Calculated properties

r²SCAN predicts that cubic lithium phosphide (Fm3̄m) has a calculated band gap E_g of 1.93 eV.
the Hubbard-I limit (on PBEsol, with multiplets scaled to measurement) gives cubic YbHO (F4̄3m) a CT energy (filled bands → 4f) of 3.3 eV and a rare-earth valence (Hubbard-I) of 3.
r²SCAN gives orthorhombic Rh₄Pt₄Sb (Cmmm) (remark: the magnetic order is undecided) a net magnetic moment μ of 0.00 Bohr magnetons per atom.
r²SCAN predicts that tetragonal Mn₃Pd₄Pb (P4/mmm) has a ΔH_f of -0.40 eV per atom.